| formula | space group | system | functional | remark | static εr | expt. |
|---|---|---|---|---|---|---|
| lime (calcia) | - | - | PBE | - | 16.3 | static permittivity 11.8 (ceramic, at 1 MHz) |
| KNaSbNbO6 | F-43m | - | PBE | - | 37.5 | - |
| C3Si | P-4m2 | +2% biaxial strain in the (001) plane | PBEsol | - | 8.8 | - |
| zincblende aluminum monophosphide | F-43m | +1% biaxial strain in the (110) plane, other dimensions held | PBEsol | - | 10.7 | unstrained AlP (zincblende, F-43m): static permittivity 9.8 (298 K) |
| Li2SiO3 (dilithium metasilicate) | Cmc2_1 | -2.4% biaxial strain in the (100) plane | r2SCAN | - | 5.9 | unstrained Li2SiO3 (Cmc21): static permittivity 6.7 (1 kHz to 10 MHz) |
| SrSnMoO6 | P312 | on the lattice of CaSnMoO6 | PBEsol | - | 19.2 | - |
| BiSeCl (bismuth selenide chloride) | Pnma | at 6 GPa | PBE | - | 23.5 | - |
| w-boron nitride | - | +3% biaxial strain in the (0001) plane, other dimensions held | LDA | - | 7.0 | unstrained BN (phase not stated): static permittivity 4 (ceramic, 298 to 373 K, at 10 MHz) |
| Be3CdS2Te2 | R3m | - | PBE | - | 9.8 | - |
| 2H-SnS2 | P-3m1 | at 4.5 GPa | PBE+D3(BJ) | - | 17.3 | SnS2 (P-3m1) at ambient pressure: static permittivity 17.8 (in the basal plane, infrared reflectivity) |
| NaGe2N3 | Cmc21 | -2.25% uniaxial strain along [010], other dimensions held | PBE | - | 9.6 | - |
| ordered Mg0.25Zn0.75O | P3m1 | +2.4% biaxial strain in the (0001) plane, other dimensions held | PBE | doubtful | 10.2 | - |
| InAlO3 | R3m | -1% biaxial strain in the (11-20) plane | PBEsol | - | 10.0 | - |
| In2AlN3 | P-3m1 | at 8 GPa | PBE | doubtful | 30.2 | - |
| Ba2PCl | R-3m | -0.8% uniaxial strain along [11-20] | PBEsol | doubtful | 16.9 | - |
| ordered In0.5Al0.5P | P3m1 | +1% biaxial strain in the (0001) plane, other dimensions held | PBE | doubtful | 12.2 | - |
| KAgBr2 | P-3m1 | -1.5% biaxial strain in the (0001) plane | PBEsol | - | 7.9 | - |
| Cd3ZnS2Se2 | Cmm2 | - | PBEsol | doubtful | 10.8 | - |
| GaAl2As3 | I-4m2 | -2% biaxial strain in the (001) plane | PBE | doubtful | 12.9 | - |
| ordered W0.5Mo0.5O2 | P-6m2 | - | PBE+D3(BJ) | doubtful | 10.9 | - |
| SiO2 (silicon(IV) oxide) | P4_12_12 | at 4 GPa | PBEsol | - | 4.6 | SiO2 (cristobalite, P41212) at ambient pressure: static permittivity 3.81 (ceramic, microwave frequency) |
| wurtzite magnesium monoxide | P6_3mc | +1.6% uniaxial strain along [11-20], other dimensions held | PBEsol | - | 6.2 | unstrained MgO (phase not stated): static permittivity 9.65 (298 K, at 100 Hz) |
| rocksalt silver monochloride | - | - | LDA | - | 11.5 | static permittivity 12.3 (rock salt (B1), at 1 MHz) |
| ordered Sc0.5Ga0.5N | R-3m | - | PBEsol | - | 46.2 | - |
| HfZrTi2O8 | Cm | -1% uniaxial strain along [010] | PBEsol | - | 19.6 | - |
| TiO2 (titanium(IV) oxide) | P6_222 | - | PBEsol | - | 8.1 | TiO2 (rutile, P42/mnm): static permittivity 173 (single crystal, along the principal crystal axis) |
| Pb2ZrTiO6 (lead zirconate titanate 50/50) | P4mm | - | PBE | - | 78.8 | PbZr0.5Ti0.5O3 (tetragonal perovskite, mainly c-axis oriented, slight rhombohedral content, P4mm): static permittivity 250 (film, along c, 300 K, LCR meter) |
| Na2PdC2 | P-3m1 | +1.2% biaxial strain in the (0001) plane | PBEsol | doubtful | 12.8 | - |
| zabuyelite (dilithium carbonate) | C2/c | +2.4% biaxial strain in the (001) plane | PBEsol | - | 5.9 | unstrained Li2CO3 (C2/c): static permittivity 4.9 (291 K, at 0.2 MHz) |
| La2NiZnO6 | R-3 | - | PBEsol | doubtful | 28.0 | - |
| cubic aluminium arsenide | - | +2.25% shear strain between [110] and [001] | PBEsol | - | 11.6 | unstrained AlAs (zincblende, F-43m): static permittivity 10.1 (300 K) |
| zincblende beryllium selenide | F-43m | -2.4% uniaxial strain along [111] | PBEsol | - | 7.7 | - |